First-principles data

According to revPBE, HfRuMoN3 (space group I4mm) (at 4 GPa) has a DOS within ~0.2 eV of EF of 0.780 states/eV per atom.

At the optB86b-vdW level, ordered Si0.5Ge0.5 (space group C2/c) shows a DOS within ~0.2 eV of EF of 0.136 states/eV per atom.

At the GGA-PBEsol level, δ-titanium nitride (+3% biaxial strain in the (110) plane, other dimensions held) shows a DOS within ~0.2 eV of EF of 0.440 states/eV per atom, an average Fermi velocity of 6.783 10⁵ m/s, a strain energy of 34.77 meV per atom and a mean biaxial stress (tension positive) of 18.79 GPa.

At the GGA-PBEsol level, Sn2BiTaO6 (space group P4/mmm) (on the lattice of Pb2BiTaO6) shows a DOS within ~0.2 eV of EF of 0.236 states/eV per atom.

At the r²SCAN level, NaSr2CBr (space group P4mm) shows a DOS within ~0.2 eV of EF of 0.215 states/eV per atom.

According to LDA, manganese (space group Fm-3m) (remark: doubtful) has a DOS within ~0.2 eV of EF of 1.526 states/eV per atom and an average Fermi velocity of 3.952 10⁵ m/s.

According to PBE+D3(BJ), hexagonal close-packed zinc (-1% uniaxial strain along [0001]) has a DOS within ~0.2 eV of EF of 0.191 states/eV per atom, an average Fermi velocity of 14.67 10⁵ m/s, a strain energy of 0.548 meV per atom and a uniaxial stress (+ tensile, − compressive) of -0.870 GPa.

At the PBE+D3(BJ) level, SnNbS4 (space group P3m1) (on the lattice of SnPtS4) shows a DOS within ~0.2 eV of EF of 0.462 states/eV per atom.

According to rSCAN, O3-NaVO2 (on the lattice of NaCrO2) has a DOS within ~0.2 eV of EF of 0.213 states/eV per atom, an average Fermi velocity of 0.996 10⁵ m/s, a spin polarization near EF of 100 % and a largest single-site spin moment (m_max) of 1.848 μB. Measurements on unstrained NaVO2 (C2/m) find an ordered moment of 0.98 μB (powder, for V).

According to GGA-PBEsol, Nb3Ti2N5 (space group I4/mmm) has a DOS within ~0.2 eV of EF of 0.431 states/eV per atom.

According to GGA-PBEsol, Au4AgPdSn2 (space group R3m) has a DOS within ~0.2 eV of EF of 0.304 states/eV per atom.

According to TPSS, Sr2TiMnS6 (space group Fm-3m) has a DOS within ~0.2 eV of EF of 0.312 states/eV per atom, a spin polarization near EF of -27.16 % and a largest single-site spin moment (m_max) of 2.503 μB.